First-principles data

Within DFT (PBEsol), macedonite (TiPbO3) is found to have a mean atomic volume of 12.7 A^3/atom. When TiPbO3 (P4mm) is measured, the volume is 12.63 Å³/atom (diffraction).
ScHfCu2 (P4/mmm) was studied in DFT (PBEsol), where its mean atomic volume equals 16.5 A^3/atom.
Within DFT (PBEsol), In9Al2GaN12 (P31m) is found to have a mean atomic volume of 14.2 A^3/atom.
Within PET-OMAD-S (machine-learned potential), Cd4MgSSe4 (Imm2) is found to have a mean atomic volume of 27.0 A^3/atom.
TaNbC2 (P4/mmm) was studied in r2SCAN meta-GGA, where its mean atomic volume equals 11.2 A^3/atom.
Within DFT (PBE), ordered Zr0.5Ti0.5O2 (I-4m2) is found to have a mean atomic volume of 13.2 A^3/atom.
zincblende InP (F-43m) was studied in r2SCAN meta-GGA, where its mean atomic volume equals 25.8 A^3/atom. Experimentally, it has a volume of 25.41 Å³/atom (diffraction).
CrTi7CN3 (C2) was studied in MACE-MPA-0 (machine-learned potential), where its mean atomic volume equals 12.6 A^3/atom.
Within DFT-LDA, HfTe2 (P-3m1) is found to have a mean atomic volume of 27.7 A^3/atom.
Cs2PdCl4 (P4/mmm) was studied in DFT (PBEsol), where its mean atomic volume equals 35.9 A^3/atom. When it is measured, the volume is 36.76 Å³/atom (diffraction).
Within DFT (PBE), NaBaGa3P4 (P-43m) is found to have a mean atomic volume of 26.8 A^3/atom.
Within DFT (PBE), bcc Mg is found to have a mean atomic volume of 22.9 A^3/atom. As measured, Mg (P63/mmc) has a volume of 23.24 Å³/atom (diffraction).
ordered SnS0.5Se1.5 (Pm) was studied in PBE+D3(BJ), where its mean atomic volume equals 24.8 A^3/atom.
Within DFT-LDA, GeAsSe (Pnna) is found to have a mean atomic volume of 23.9 A^3/atom. Measurements on it find a volume of 24.94 Å³/atom (diffraction).
D03 W3Ta was studied in PET-MAD-S 1.6 (machine-learned potential), where its mean atomic volume equals 16.4 A^3/atom.
Within DFT (PBEsol), Pb4Te3S (Pm-3m) is found to have a mean atomic volume of 31.8 A^3/atom.
Mg2CdZnO4 (Amm2) was studied in MACE-MPA-0 (machine-learned potential), where its mean atomic volume equals 14.0 A^3/atom.
Within DFT (PBE), Na2LiGa3S3Se3 (P31m) is found to have a mean atomic volume of 20.1 A^3/atom.
WCrLa4O12 (Amm2) was studied in PET-MAD-S 1.6 (machine-learned potential), where its mean atomic volume equals 16.1 A^3/atom.
Within PET-OMAD-S (machine-learned potential), SnSi5 (P3m1) is found to have a mean atomic volume of 22.1 A^3/atom.
Within revTPSS, Ag3SbO4 (P-43n) is found to have a mean atomic volume of 15.2 A^3/atom.
Within PET-MAD-S 1.6 (machine-learned potential), YLaO3 (P3m1) is found to have a mean atomic volume of 15.0 A^3/atom.
Al3BiO6 (R3) was studied in MACE-MPA-0 (machine-learned potential), where its mean atomic volume equals 10.3 A^3/atom.
Within r2SCAN meta-GGA, YCu2Er (Fm-3m) is found to have a mean atomic volume of 20.3 A^3/atom.